DFT results

formula  symmetry  case  theory  remark  result  experiment
C10H4Br2N4S4  P21/c  at 2 GPa  r2SCAN+D3(BJ)  -  volume 13 Å³/atom  C10H4Br2N4S4 (P21/c) at ambient pressure: volume = 15.41 Å³/atom (296 K, diffraction)
TiS2  -  sheet, on the lattice of HfS2  rSCAN  -  ionization potential 6.7 eV  -
LiAlO2  P6_3/mmc, No. 194  at 8 gigapascals  CHGNet 0.3.0 (machine-learned potential)  -  volume 10 Å³/atom  LiAlO2 (P41212) at ambient pressure: volume = 10.52 Å³/atom (diffraction)
Mg5CuIn  P4/mmm, No. 123  -  MACE-MPA-0 (machine-learned potential)  -  volume 22 Å³/atom  -
stannite Cu2HgGeS4  -  -2% axial strain in the [100] direction  PBEsol+SOC  -  volume 19 Å³/atom  unstrained Cu2HgGeS4 (I-42m): volume = 19.84 Å³/atom (diffraction)
HfTiPt2Cu2In2  I-4, No. 82  -  BEEF-vdW  -  formation energy -0.4 eV/atom  -
VCrO2  R-3m  -  SOGGA  not the ground state  formation energy -1.5 eV/atom  -
NaBiCl6  R-3m, No. 166  -  GW (G0W0@HSE06)  -  calculated smallest direct gap 3.435 eV  -
C30H18  P2_1/c, No. 14  at 2 gigapascals  HSE06+D3  -  volume 8 Å³/atom  C30H18 (P21/c) at ambient pressure: volume = 9.30 Å³/atom (100 K, diffraction)
Y2MnIr4As3  P-4m2, No. 115  -  MGGAC  not the ground state  magnetic moment 0.3 μB/atom  -
hcp Ga  P6_3/mmc, No. 194  -  DFT-PBEsol  -  density of states within about 0.2 eV of the Fermi level 0.387 states/eV per atom; mean Fermi velocity 16.04 10⁵ m/s; energy relative to the Pa-3 structure -18.01 meV/atom  -
CuFeBr2I2  P1  +2% biaxial strain in the (010) plane, other dimensions held  DFT-r2SCAN  -  electron effective mass 4.87 m_e  -
Hf4C3S  Cmmm, No. 65  -  MACE-MPA-0 (machine-learned potential)  -  formation energy -1.1 eV/atom  -
TiTa4Hf5  P4/mmm, No. 123  -  PET-OMat-S (machine-learned potential)  without LO-TO splitting  highest zone-center phonon 170 cm-1  -
Na4CdZnSn2  C2/m, No. 12  -  DFT (LDA)  -  density of states within about 0.2 eV of the Fermi level 0.276 states/eV per atom  -
Sc2STe2  Cm  -  DFT-r2SCAN  doubtful: it includes the strain energy of another functional's geometry  formation energy -1.5 eV/atom  -
Sr2ZnO2Cl2  C2/m, No. 12  -  DFT (LDA)  -  electron effective mass 0.40 m_e  -
CaZnCdSO6  R3, No. 146  -  LMBJ  -  electron effective mass 0.43 m_e  -
CaRuPb2O6  R-3, No. 148  -  mBEEF  -  magnetic moment 0.2 μB/atom  -
Al2Hf2O7  C2/m, No. 12  -  DFT-PBEsol  -  lowest optical phonon at the zone centre (negative if imaginary) -107.6 cm⁻¹; mean electronic relative permittivity 3.918; long-wavelength refractive index (mean over directions) 1.979  -
CrRh  Pmma, No. 51  -  DFT-PBEsol  -  formation energy -0.1 eV/atom  -
SrCaPd2In4Si2  C2, No. 5  -  DFT-HSE06  -  density of states within about 0.2 eV of the Fermi level 0.217 states/eV per atom  -
CoPd2PtTe6  R-3, No. 148  at 2 gigapascals  PBEsol+DMFT  -  largest lasting moment of a d shell in the paramagnet 0.179 μB; largest instantaneous moment of a d shell 1.357 μB; mass enhancement of the quasiparticles 1.113  -
RuNi8  I4/mmm  -  DFT-PBEsol  -  density of states within about 0.2 eV of the Fermi level 1.446 states/eV per atom; spin polarisation near the Fermi level -34.46 %; largest spin moment on one atom 1.004 μB  -
Pb2Hg4SSe5  P3m1, No. 156  -  DFT-PBEsol  -  reflectance at 589 nm 31.61 %; refractive index at 589 nm 3.223; extinction coefficient at 589 nm 1.008; refractive index at 193 nm 1.662; extinction coefficient at 193 nm 1.837  -
Li6PSe5Cl  F-43m, No. 216  -  SevenNet-0 (machine-learned potential)  -  formation energy -0.9 eV/atom  -
IrAsF6  R-3, No. 148  -  DFT-r2SCAN  -  lowest optical phonon at the zone centre (negative if imaginary) 136.0 cm⁻¹  -
MgLaIrGe2  I-4m2, No. 119  +3.6% axial strain in the [001] direction  DFT-r2SCAN  -  calculated band gap 0.0 eV  -
Sn2SiGe2  R3m, No. 160  (0001)-plane biaxial strain: +2.4%  DFT-PBEsol  -  calculated band gap 0.0 eV  -
MgTiPd4  Cmmm, No. 65  -  r2SCAN+SOC  -  density of states within about 0.2 eV of the Fermi level 0.561 states/eV per atom  -
ZrCuGa  P6_3/mmc, No. 194  -  PET-OMat-S (machine-learned potential)  -  volume 17 Å³/atom  -
C8H7BrO2Ru  P-1, No. 2  at 6 gigapascals  HSE06+D3(BJ)  -  calculated band gap 3.7 eV  -